Computed values

Nb3Au2 [I4/mmm]
functional: optB86b-vdW
magnetic moment: 0.00 μB per atom

La3SnN [#194]
functional: r²SCAN
elongation of the equilibrium shape: 1.15
flatness of the equilibrium shape: 1
mean surface energy of the equilibrium shape: 0.86 J/m²
formation energy of a 5 nm particle: -0.951 eV per atom
sphericity of the equilibrium shape: 0.95

Ba3Th3MoSb2 [P-62m], (10-10) surface
functional: GGA-PBEsol
work function: 2.35 eV

Rb2CaSnO4 [#82]
functional: HSE
volume: 20.8 Å³ per atom

wurtzite AlAs [#186]
functional: HSE06+D3
volume: 22.1 Å³ per atom
measured: AlAs (F-43m): volume 22.67 Å³/atom (diffraction)

NbV2O6 [#136]
functional: r²SCAN
formation energy: -2.75 eV per atom

Fe3Zn2B [#213], (111) surface
functional: r²SCAN
surface energy: 2.17 J/m²

Mg4CdO5 [#87], (001) surface
functional: r²SCAN
surface energy: 0.90 J/m²

Li12Ag12Cu10Se3I32 [#143]
functional: r²SCAN+rVV10
remark: the magnetic order is undecided
magnetic moment: 0.03 μB per atom

Pb2(BF4)F3 [R-3m], (0001) surface
functional: r²SCAN+rVV10
remark: perhaps lowered by a distortion
surface energy: 0.13 J/m²

Ba6PdCu [#163], (10-10) surface
functional: r²SCAN
surface energy: 0.36 J/m²

C12As4N12IF31 [#1]
functional: HSE06+D3
volume: 14.3 Å³ per atom

Hf5BSb3 [#193], (10-10) surface
functional: r²SCAN
work function: 4.09 eV

K2CdH4 [#62]
functional: HSEsol
formation energy: -0.21 eV per atom

TaVO4 [#18], (011) surface
functional: the study of adsorption in HSE06 (starting from r²SCAN+rVV10's structures)
adsorption energy of H by HSE06: 0.19 eV

CaRh4As2 [#136], (211) surface
functional: BEEF-vdW, on RPBE's structures
adsorption energy of H by BEEF-vdW: -0.68 eV
adsorption energy of S by BEEF-vdW: -1.97 eV
adsorption energy of H less that of S by BEEF-vdW: 1.28 eV